First-principles data

According to r2SCAN, the (10-10) trigonal Al<sub>8</sub>P<sub>6</sub>Te<sub>3</sub> surface (P3m1) has a surface energy of 0.6 J/m².

According to r2SCAN, the (101) tetragonal ScPd<sub>5</sub>Sn surface (P4/mmm) has a surface energy of 1.6 J/m².

According to r2SCAN, tetragonal Zr<sub>2</sub>Si<sub>2</sub>AsSe (P4/nmm) has a volume of 18 Å³ per atom.

Experimentally, HfTiO4 (orthorhombic alpha-PbO2 type, disordered, Pbcn) has a formation enthalpy of -2034 kJ/mol (powder, 298 K, oxide-melt solution calorimetry with tabulated oxide enthalpies). At the r2SCAN level, HfTiO4 (P-1) shows an energy of formation of -3.5 eV per atom.

At the r2SCAN, from the Fermi surface level, cubic CoAl<sub>2</sub> (Fm-3m) shows a mean plasma frequency of 6.55 eV.

According to r2SCAN+rVV10, KPtGa4Ge2 (R-3m) has a volume of 22 Å³ per atom.

At the r2SCAN level, orthorhombic Ir<sub>8</sub>Pd<sub>3</sub>Hg<sub>3</sub>ZnGa<sub>3</sub>Al<sub>6</sub> (Pmm2) shows a density of 13.47 g/cm³, an energy above competing phases of 33 meV/atom, a cohesive energy of 4.96 eV/atom and a states at Fermi level of 0.27 per eV per atom.

At the r2SCAN level, MgBeAl3BO8 (Pmn21) shows a shear modulus of 138 GPa and a Young's modulus of 337 GPa.

At the derived from HSE06, and from the study of doping limits (r2SCAN+rVV10, against HSE06's band edges) level, rhombohedral ZnGaON (R3m) shows a span between the two doping limits of 1.27 eV.

According to r2SCAN+U, Mg4NiO5 (Ama2) has a volume of 9 Å³ per atom.

According to a learned potential, on slabs that it relaxed and DFT didn't, tetragonal Mn<sub>5</sub>CdSb<sub>3</sub> (P4/nmm) has a mean surface energy of the equilibrium shape, from slabs that a learned potential relaxed and DFT didn't of 0.78 J/m², a share of the equilibrium shape on its main form of face, from slabs that a learned potential relaxed and DFT didn't of 54 %, a flatness of the equilibrium shape, from slabs that a learned potential relaxed and DFT didn't of 1.27, an elongation of the equilibrium shape, from slabs that a learned potential relaxed and DFT didn't of 1 and a sphericity of the equilibrium shape, from slabs that a learned potential relaxed and DFT didn't of 0.91.

At the r2SCAN level, trigonal Lu<sub>3</sub>Nb<sub>6</sub>C<sub>8</sub> (P-31m) shows a volume of 13 Å³ per atom.

According to r2SCAN+rVV10, the (100) surface of CaBeI4 (P21/c) (remark: perhaps lowered by a distortion) has a surface energy of 0.2 J/m².

At the PBEsol level, tetragonal MgPtZn<sub>2</sub> (I4/mmm) shows a density of 10.01 g/cm³, an energy above competing phases of 3 meV/atom and a states at Fermi level of 0.24 per eV per atom.

At the r2SCAN, with faces that a learned potential relaxed and DFT didn't level, orthorhombic Gd<sub>2</sub>WO<sub>6</sub> (P2<sub>1</sub>2<sub>1</sub>2<sub>1</sub>) shows a formation energy of a 5 nm particle, from slabs that a learned potential relaxed and DFT didn't of -3.115 eV per atom.

At the r2SCAN level, the (101) monoclinic Ga<sub>2</sub>BAs<sub>3</sub> surface (Cc) shows a surface energy of 0.8 J/m².